Calculated properties

TlSe-type In0.5Ga0.5Se in I4/mcm by PBEsol → volume per atom 25 Å³/atom
carbon disulphide in P42/mnm, at a pressure of 1.5 GPa by TASK (remark: doubtful) → harmonic mean of the directional hole effective masses 0.885 mₑ
InBiSb2S3Te3 in Cm, Cm-type order, 100% pairs of dissimilar atoms by r²SCAN+D3(BJ) → harmonic mean of the directional hole effective masses 0.326 mₑ, median optical transition energy E_med 2.435 eV, energy per atom referenced to the Pm atomic arrangement -6.287 meV per atom
Pd3NiSn2Sb6 in R-3, constrained to the Pd3AuSn2Sb6 lattice by PBEsol → density of electronic states g(E) within roughly 0.4 eV on either side of the Fermi level 0.454 states/eV per atom
ZrTiSnS6 in R-3, R-3-type order, 100% pairs of dissimilar atoms by HSE06+D3 → calculated band gap 1.3 eV
RuPt2AgRh4 in R-3m by MACE-MPA-0 (machine-learned potential) → elastic stiffness coefficient c11 238.2 GPa, elastic stiffness coefficient c12 178.4 GPa, elastic stiffness coefficient c13 100.0 GPa, elastic stiffness coefficient c33 245.3 GPa, elastic stiffness coefficient c44 -59.51 GPa
BaSrMgS2I2 in Cmcm by vdW-DF-cx (remark: doubtful: it includes the strain energy of another functional's geometry) → energy per atom referenced to the I4mm atomic arrangement 2.181 meV per atom
Sc3Zr3VBi2 in P-62m by SOGGA → volume per atom 22 Å³/atom
Y5Sc3Bi6As2 in R-3m by PET-OMAD-S+D3(BJ) (machine-learned potential) → elastic stiffness coefficient c44 63.85 GPa, VRH Poisson's ratio 0.263, longitudinal sound speed in the polycrystalline material 4.012 km s⁻¹, transverse sound velocity v_t of the polycrystalline aggregate 2.275 km s⁻¹, elastic Debye temperature θ_D 253.9 K
SiGe4C3 in I-42m, +4.5% biaxial strain parallel to (100), zero out-of-plane strain by GFN1-xTB (tight binding) → calculated band gap 0.3 eV
YPd5Al4 in P4/mmm, under uniaxial strain of +1.5% in the [100] direction by HSE06 (remark: doubtful) → density of electronic states g(E) within roughly 0.2 eV on either side of the Fermi level 0.315 states/eV per atom
TaMo4Se10 in P1 by rev-vdW-DF2 → volume per atom 21 Å³/atom
NiRuF6 in P312, -3% uniaxial strain along [1-100], other dimensions held by r²SCAN → mean nearest-neighbour (NN) spacing 1.934 Å, shortest Ru nearest-neighbour distance 1.929 Å, longest Ru–X distance (X = first-shell neighbor) 1.930 Å
inverse perovskite Ca3SnO by optB88-vdW → bulk elastic modulus 59 GPa
BaSr3O3 in Imm2, under biaxial strain of +1% in the (001) plane by HSE06 → volume per atom 28 Å³/atom
NbNiAs in P-62m by r²SCAN → density of electronic states g(E) within roughly 0.2 eV on either side of the Fermi level 0.591 states/eV per atom, Voigt–Reuss–Hill shear modulus 68.95 GPa, E_VRH 185.3 GPa, elastic stiffness coefficient c11 291.0 GPa, elastic stiffness coefficient c12 125.4 GPa, elastic stiffness coefficient c13 176.4 GPa
Zn7CuO8 in P4/mmm by r²SCAN+rVV10 → density of electronic states g(E) within roughly 0.4 eV on either side of the Fermi level 0.070 states/eV per atom, spin polarization near the Fermi level -80.57 %, largest local magnetic moment (spin contribution) 0.646 Bohr magnetons
SnBi4S7 in Cm, -4.5% uniaxial strain along [100] by HSE06 → calculated band gap 0.8 eV
CaLu2O4 in Fd-3m by PBEsol → Voigt–Reuss–Hill shear modulus 49.93 GPa, E_VRH 132.6 GPa, elastic stiffness coefficient c11 173.2 GPa, elastic stiffness coefficient c12 106.5 GPa, elastic stiffness coefficient c44 65.43 GPa
Y3Pd2Cd4 in C2/m by PET-OMAD-S (machine-learned potential) → ΔE_f -0.5 eV/atom
Ta7Cu6 in R-3m by PET-OMat-S (machine-learned potential) → ΔE_f 0.0 eV/atom
Pd6AuCu2Sn3 in Pmmm, -2.25% biaxial strain in the (010) plane, other dimensions held by LDA → density of electronic states g(E) within roughly 0.4 eV on either side of the Fermi level 0.436 states/eV per atom
Ag3AuHg2O8 in P-1 by LDA → calculated direct band gap 0.806 eV
RbKMoCl4Br2 in C2, under uniaxial strain of +1.2% in the [001] direction by HSE06 → net magnetic moment μ 0.2 μB/atom
BaSrNH in Cm, -1% biaxial strain in the (010) plane by r²SCAN → strain energy per atom 1.213 meV per atom, mean in-plane stress σ_∥ (positive = tensile) -0.760 GPa
Hf4MoN3 in P63/mmc by LDA (remark: doubtful: it includes the strain energy of another functional's geometry) → ΔE_f -1.5 eV/atom
Rh3Ni3Ru2Al8 in P4/mmm, P4/mmm-type order, 83% pairs of dissimilar atoms by r²SCAN → theoretical density 7.364 g/cc, mean nearest-neighbour (NN) spacing 2.544 Å, unit-cell edge length a 4.186 Å, c lattice constant 11.62 Å
PdNiAu6 in I4/mmm by PBEsol+DMFT → largest paramagnetic-state d-shell local moment at long times 0.553 Bohr magnetons, max. d-shell μ_inst 1.016 Bohr magnetons, m*/m_band 1.940
Nb5Pd in P4/mmm by revTPSS → density of electronic states g(E) within roughly 0.2 eV on either side of the Fermi level 1.081 states/eV per atom
lanthanum chromium oxide in R-3c, under biaxial strain of +3% in the (10-10) plane by PBEsol → c lattice constant 13.51 Å, theoretical density 6.818 g/cc, mean nearest-neighbour (NN) spacing 2.059 Å, shortest La nearest-neighbour distance 2.430 Å, longest La–X distance (X = first-shell neighbor) 2.752 Å, out-of-plane strain normal to (10-10) -3.480 %; vs expt.: unstrained LaCrO3 (Pnma): density 6770 kg/m³, or 6.77 g/cm³ (298 K, theoretical density from lattice constants); unstrained LaCrO3 (R-3c): a = 5.53, c = 13.354 Å (diffraction)
ordered ZnSiP1.5As0.5 in C2 by M05 → calculated band gap 2.8 eV
Hf2N2BrI in Pmm2 by r²SCAN+D3(BJ) → electron effective mass m* 0.45 mₑ